| crystal | symmetry | case | functional | result | lab value |
|---|---|---|---|---|---|
| ZrSn2Se4 | Pbam | V_Se (q = 0) defect, at the Se-rich extreme | r2SCAN+rVV10 | formation energy 2.48 eV | - |
| BaZn2P2 | I4/mmm | - | r²SCAN | volume 21.3 Å³/atom | volume = 21.37 Å³/atom (diffraction) |
| KV3O7 | Pmmn | - | r2SCAN+U | shear modulus 25 GPa; Young's modulus 59 GPa | - |
| Sr2Mg12Ag7 | P-6 | - | r2SCAN+rVV10 | volume 22.3 Å³/atom | - |
| MgZnSi2As4 | I-4 | - | r²SCAN | net magnetic moment 0.00 μB/atom | - |
| cubic perovskite BaNbO3 (100) | Pm-3m | - | r²SCAN | surface energy 1.27 J/m2 | - |
| BaAu3Ge (112) | I4mm | - | r²SCAN | adsorption energy of whole H2O in r2SCAN -0.73 eV | - |
| HfGeO4 | I4_1/a | - | r2SCAN+rVV10 | formation energy -2.92 eV/atom | - |